With DFT-LDA, we obtain for Ti₃TaNb₂Hf₂C₈ (P1, No. 1) (remark: doubtful: it includes the strain energy of another functional's geometry) a formation enthalpy of -0.90 eV/atom.
Calculations on distrontium cuprate (Immm, No. 71) with DFT (PBEsol) yield a mean density of states in a window of roughly ±0.4 eV centred on EF of 0.127 states/eV per atom.
With r2SCAN meta-GGA, we obtain for Cd at the Li position in FeLiCl₄ (I4̄, No. 82) (1 in 5) a lattice parameter a of 5.513 Å, a c lattice constant of 10.54 Å, an average nearest-neighbor distance at the 4-coordinate dopant site of 2.497 Å and a relative change in mean atomic volume of 1.175 %.
With DFT (PBEsol), we obtain for Ni at the Pt position in L12 Pt₃V (1 in 24) a mean density of states in a window of roughly ±0.4 eV centred on EF of 1.016 states/eV per atom, a spin polarisation in the vicinity of the Fermi level of 67.11 %, a total spin magnetic moment of the cell of 9.955 Bohr magnetons and a largest on-site spin moment of 1.482 Bohr magnetons.
Calculations on PdIrMg₄Ge₂ (P6̄m2, No. 187) with PBEsol+SOC yield a mean density of states in a window of roughly ±0.4 eV centred on EF of 0.201 states/eV per atom.
Calculations on a neutral C interstitial defect in BiZnBaSb (C2/m, No. 12) (32-atom cell) with HSE06 hybrid DFT yield a mean density of states in a window of roughly ±0.4 eV centred on EF of 0.175 states/eV per atom.
With WC, we obtain for TiTa2Si2 (P4/mbm) a mean density of states in a window of roughly ±0.4 eV centred on EF of 0.368 states/eV per atom.
Calculations on Pb at the Ga position in Ga₂La (Fd3̄m, No. 227) (3.12% Pb) with MS-PBEl yield a mean density of states in a window of roughly ±0.4 eV centred on EF of 0.534 states/eV per atom.
Calculations on a neutral Sc vacancy in AlCr₂ScO₆ (R3, No. 146) (40-atom cell) with r2SCAN meta-GGA yield a total spin magnetic moment of the cell of 21 Bohr magnetons and a largest on-site spin moment of 2.591 Bohr magnetons.
Calculations on the (110) surface of Ag₂GeSbS₄ (Pmn2₁, No. 31) (10.3 Å film) with DFT (PBEsol) yield a calculated minimum direct energy gap of 1.343 eV.
Calculations on the (101̄0) surface of Al₃RuTa₂ (P6₃/mmc, No. 194) (4.4 Å film) with HSE06 hybrid DFT yield a mean density of states in a window of roughly ±0.2 eV centred on EF of 0.347 states/eV per atom.
Calculations on the (100) surface of monoclinic lutetium oxide (C2/m, No. 12) (17.9 Å film) with HISS yield a calculated band gap of 5.46 eV. In experiments on bulk Lu2O3 (Ia-3), the band gap is 5.79 eV (optical spectra).
With r2SCAN+SOC, we obtain for a neutral Nb-on-Ta antisite defect (site 2 of 2) in ordered Ta₀.₅Nb₀.₅As₀.₅P₀.₅ (Pc, No. 7) (32-atom cell, from the pure elements) (remark: doubtful: it includes the strain energy of another functional's geometry) a defect formation energy of -0.25 eV.
With r2SCAN meta-GGA, we obtain for a neutral Bi vacancy in BiInF6 (R-3) (32-atom cell) a mean outward relaxation of the nearest neighbours around the defect of 0.446 Å and a maximum host-atom displacement Δr_max of 0.547 Å.
With DFT (PBEsol), we obtain for the (110) surface of AlTi₃O (Cmcm, No. 63) (5.8 Å film) a work function φ of 3.58 eV.
With r2SCAN meta-GGA, we obtain for Zr at the Ti position (6-fold site) in Ni₄Ti₃Si₄ (C2/m, No. 12) (1 in 9) a substitutional energy of -0.66 eV.
Calculations on the (110) surface of TiNb2Mo (Fm-3m) (9.1 Å film) with HSE06 hybrid DFT yield a work function φ of 4.52 eV.
Calculations on the (100) surface of Ga₂PtZr₂ (P4/mbm, No. 127) (16.2 Å film) with r2SCAN meta-GGA yield a mean density of states in a window of roughly ±0.2 eV centred on EF of 0.532 states/eV per atom.
Calculations on a neutral O vacancy (2-fold site) in alpha-FeSO4 (Cmcm) (36-atom cell) with HSE06 hybrid DFT yield a calculated energy gap between occupied and unoccupied states of 3.459 eV, a total spin magnetic moment of the cell of 24 Bohr magnetons and a largest on-site spin moment of 3.597 Bohr magnetons.
Calculations on a nanosheet of Ga₆Se₅S with DFT-LDA (remark: doubtful) yield an EA of 4.09 eV.
Calculations on the (110) surface of Rh₂MnTi (P4/mmm, No. 123) (6.5 Å film) with r2SCAN meta-GGA yield a work function φ of 4.58 eV.
With HSE06 hybrid DFT, we obtain for a (100)-oriented film of AlAg (about 9 Å thick ({110} on the underlying cubic axes), with Sn for the outermost Al) a calculated band gap of 0.00 eV.
Calculations on MoCrAs₂ (Pmc2₁, No. 26) with HSEsol yield a calculated band gap of 0.00 eV.
With DFT (PBEsol), we obtain for a neutral S vacancy (site 2 of 2) in SnSTe (R3m, No. 160) (24-atom cell) a mean density of states in a window of roughly ±0.4 eV centred on EF of 0.361 states/eV per atom.
With r2SCAN meta-GGA, we obtain for the (001) surface of AuCsSe₃ (C2/c, No. 15) (10.6 Å film) an EA of 3.36 eV.
Calculations on a neutral Pd vacancy (next to 2 Mg, 8 Pd and 2 Pt) in Pd₈Pt₃Mg₂ (P1̄, No. 2) (26-atom cell, from the pure elements) with DFT (PBEsol) yield a defect formation energy of 1.35 eV.
Calculations on the (100) surface of Na₅HCl₄ (I4/mmm, No. 139) (7.8 Å film) with HSE06 hybrid DFT yield a film thickness (nucleus to nucleus) of 6.365 Å and a minimum nearest-neighbour distance of 2.357 Å.
Calculations on Al₄IrBa (Pmma, No. 51) with DFT-LDA (remark: doubtful: it includes the strain energy of another functional's geometry) yield a formation enthalpy of -0.56 eV/atom.
With r2SCAN meta-GGA, we obtain for Cu₅Pt₆W (Cmmm, No. 65) a cell volume per atom of 13.9 Å^3/atom.
With r2SCAN+D3(BJ), we obtain for Nb at the Ti position in 1T-titanium ditelluride (1 in 9) a mean density of states in a window of roughly ±0.4 eV centred on EF of 0.481 states/eV per atom.
With HSE06 hybrid DFT, we obtain for BiAu₄Ca₂Ba₂Sb₃ (Cm, No. 8) (remark: doubtful: it includes the strain energy of another functional's geometry) a formation enthalpy of -0.93 eV/atom.
Calculations on Cd at the Al position (site 2 of 4) in ordered AlTe₀.₅Se₀.₅ (P3m1, No. 156) (1 in 16) with DFT-LDA (remark: doubtful: the moment doesn't fit the electron count, so bands are partly filled on this k-mesh) yield a calculated max. energy gap near EF of 0.577 eV and a calculated energy gap between occupied and unoccupied states of 0.000 eV.